Calculated properties

HSE06 run on La₆AsP₂Sb₃ in C2/m, monoclinic finished: calculated band gap = 0.00 eV
MACE-MPA-0 (machine-learned potential) run on A15 Ta₃Au finished: volume = 17.4 Å³ per atom [measured: volume 17.78 Å³/atom (diffraction)]